Simulation summary

Calculations on SnSi3 (P-4m2) with GFN1-xTB (tight binding) yield a lowest optical phonon at the zone centre (negative if imaginary) of 73.68 cm⁻¹.

With DFT-LDA, we obtain for trigonal W2Ti2S7Se (P3m1) a density of states within about 0.4 eV of the Fermi level of 0.294 states/eV per atom.

Calculations on rhombohedral La2AlInO6 (R-3) with r2SCAN meta-GGA (remark: doubtful) yield a hole mass (harmonic mean over directions) of 1.539 m_e.

Calculations on cubic La2PtPd (Fm-3m) with TPSS yield a theoretical band gap of 0.00 eV.

Calculations on tetragonal Sr5Mg (P4/mmm) (lattice fixed to that of Ca5Mg) with HSE06 hybrid DFT yield a theoretical band gap of 0.00 eV.

With r2SCAN meta-GGA, we obtain for MgScAu2 (P63/mmc) a phonon-limited resistivity at 300 K of 24.4 μΩ cm.

Calculations on trigonal FrAu3S2 (P-3m1) with PET-MAD-S 1.6 (machine-learned potential) yield a bulk modulus of 11 GPa.

Calculations on NaSrSb (F-43m) with PET-MAD-S 1.6 (machine-learned potential) yield a lowest optical phonon at the zone centre (negative if imaginary) of 129.2 cm⁻¹, a mean lattice thermal conductivity at 300 K of 3.200 W/(m K) and a mean lattice thermal conductivity at 300 K with a single isotope of each element of 3.208 W/(m K).

With GW (G0W0@PBEsol), we obtain for trigonal MgZn5Te6 (P3m1) (biaxially strained by -0.8% in the (10-10) plane) a theoretical smallest direct gap of 2.225 eV.

With GW (G0W0@HSE06), we obtain for tetragonal Ba2MgS2Cl2 (I4/mmm) a theoretical smallest direct gap of 4.774 eV.

With r2SCAN+rVV10, we obtain for CsRb2BiF6 (R3) a formation energy of -2.85 eV per atom.

With sX-LDA, we obtain for monoclinic Ba2SrTl3S3Cl3 (Cm) a volume of 31.3 Å³ per atom.

Calculations on trigonal Be4Zn2S3Se3 (P3m1) with r2SCAN meta-GGA yield an electron effective mass of 0.42 electron masses.

With TASK, we obtain for Mg3Nb2O8 (R-3m) (remark: doubtful) an electron effective mass of 2.81 electron masses.

Calculations on orthorhombic PtO2F (C222_1) with r2SCAN meta-GGA (remark: doubtful: two programs disagree under PBEsol) yield a volume of 13.5 Å³ per atom.

With r2SCAN meta-GGA, we obtain for tetragonal ScAgTe2 (P-42_1m) an elastic constant C33 of 69.86 GPa, an elastic constant C44 of 29.82 GPa, a Poisson's ratio (Hill average) of 0.302, a longitudinal speed of sound in a polycrystal of 3.622 km/s, a transverse speed of sound in a polycrystal of 1.928 km/s and an elastic Debye temperature of 213.9 K.

With r2SCAN meta-GGA, we obtain for rhombohedral KH3N3C3O3Cl (R3m) a theoretical band gap of 5.25 eV.

With r2SCAN meta-GGA, we obtain for Ba2LaNbO6 (C2/m) a lowest optical phonon at the zone centre (negative if imaginary) of 64.25 cm⁻¹, a mean electronic relative permittivity of 4.489 and a long-wavelength refractive index (mean over directions) of 2.119.

Calculations on hexagonal Mg3AuAl3Si2 (P-62m) with r2SCAN meta-GGA yield a density of states within about 0.2 eV of the Fermi level of 0.231 states/eV per atom.

Calculations on orthorhombic Ag7Cu (Fmmm) with PET-OMAD-S (machine-learned potential) yield a lowest optical phonon at the zone centre (negative if imaginary) of 71.52 cm⁻¹.

With PET-OMat-S (machine-learned potential), we obtain for monoclinic BaSrCa2Au4Ag4 (C2/m) a bulk modulus of 45 GPa.

With SevenNet-0 (machine-learned potential), we obtain for orthorhombic InB4Sb5 (Imm2) a shear modulus (Hill average) of 27.71 GPa, a Young's modulus (Hill average) of 75.12 GPa, a Poisson's ratio (Hill average) of 0.356, a Vickers hardness (empirical estimate) of 4.184 GPa, a longitudinal speed of sound in a polycrystal of 4.501 km/s and a transverse speed of sound in a polycrystal of 2.130 km/s.

Calculations on RbZn4P2As (P4/mmm) with PET-OMat-S (machine-learned potential) yield a shear modulus (Hill average) of 17.97 GPa, a Young's modulus (Hill average) of 46.47 GPa, an elastic constant C11 of 102.5 GPa, an elastic constant C12 of 15.32 GPa, an elastic constant C13 of 19.16 GPa and an elastic constant C33 of 45.51 GPa.

As measured, BiInS3 (Pnma) has a band gap of 1.3 eV (film, 500 nm, optical absorption). With r2SCAN+D4+SOC, we obtain for monoclinic BiInS3 (P2_1/m) (biaxially strained by -1.6% in the (010) plane) a theoretical smallest direct gap of 1.340 eV.